Simulation summary

At the PBE+D3(BJ) level, tetragonal zinc tin arsenide [P-4m2] shows a V/N of 25.5 A^3/atom. In the lab, ZnSnAs2 (I-42d) shows a volume of 25.04 Å³/atom (diffraction). According to CHGNet 0.3.0 (machine-learned potential), TaW6 [C2/m] (-1.2% biaxial strain in the (001) plane) has a V/N of 16.3 A^3/atom. At the PET-OMat-S (machine-learned potential) level, tetragonal VWO5 [I4mm] shows a V/N of 17.5 A^3/atom. According to PBE+D3, BiSH [P4/nmm] has a V/N of 16.9 A^3/atom. According to optB86b-vdW, rocksalt hafnium mononitride has a V/N of 11.5 A^3/atom. When it is measured, the volume is 11.53 Å³/atom (diffraction). At the PET-MAD-S 1.6 (machine-learned potential) level, hexagonal Cr4GaAlC2 [P-6m2] (-1% biaxial strain in the (0001) plane) shows a V/N of 10.7 A^3/atom. At the SevenNet-l3i5 (machine-learned potential) level, monoclinic NbVW2 [P2/m] shows a V/N of 15.9 A^3/atom. According to SevenNet-l3i5 (machine-learned potential), orthorhombic tantala [Cmmm] (+0.8% uniaxial strain along [010]) has a V/N of 14.2 A^3/atom. In the lab, unstrained Ta2O5 (Pmmm) shows a volume of 12.73 Å³/atom (diffraction). According to PET-OMat-S (machine-learned potential), Sn2FeNbO6 [Amm2] has a V/N of 13.9 A^3/atom. At the PBE level, pyrite-type PtSb2 [Pa-3] shows a V/N of 23.4 A^3/atom. In experiments on it, the volume is 22.28 Å³/atom (diffraction). At the r²SCAN level, monoclinic La2BiAlO6 [C2/m] shows a V/N of 13.7 A^3/atom. According to PET-MAD-S 1.6 (machine-learned potential), Sr2ZnWO6 [P21/c] has a V/N of 12.5 A^3/atom. When it is measured, the volume is 12.52 Å³/atom (diffraction). At the PBEsol level, rhombohedral GeSb2Se2Te2 [R-3m] (at 1 GPa) shows a V/N of 25.6 A^3/atom. According to PBE, Zr2PtNiSi4 [Pm] has a V/N of 16.4 A^3/atom. According to PBE, rhombohedral SnSi4C5 [R3m] has a V/N of 11.6 A^3/atom. At the SevenNet-l3i5 (machine-learned potential) level, R-niobium(V) oxide [C2/m] shows a V/N of 14.7 A^3/atom. Experiment gives it a volume of 14.64 Å³/atom (diffraction). According to PBEsol, tetragonal Ag2MnGeTe4 [I-42m] (remark: not the ground state) has a V/N of 24.5 A^3/atom. At the r²SCAN level, orthorhombic TaW [Cmmm] shows a V/N of 16.9 A^3/atom. At the PET-OMat-S+D3(BJ) (machine-learned potential) level, trigonal Al4TeSe2S [P3] (-1% biaxial strain in the (0001) plane) shows a V/N of 24.8 A^3/atom. At the revTPSS level, SnSiGe2 [R3m] (-1.6% uniaxial strain along [0001]) shows a V/N of 24.8 A^3/atom. According to r²SCAN, cubic Li2PtGa [F-43m] has a V/N of 13.6 A^3/atom. When it is measured, the volume is 13.97 Å³/atom (diffraction). At the SevenNet-0 (machine-learned potential) level, orthorhombic WHfSi2 [Pmc21] shows a V/N of 15.7 A^3/atom. At the SCAN level, BaTiS3 [P4mm] shows a V/N of 22.6 A^3/atom. Experimentally, BaTiS3 (P63/mmc) has a volume of 22.92 Å³/atom (diffraction). At the PBE level, orthorhombic bismuth niobate [Cmmm] shows a V/N of 14.6 A^3/atom. Measurements on BiNbO4 (P-1) find a volume of 13.55 Å³/atom (diffraction).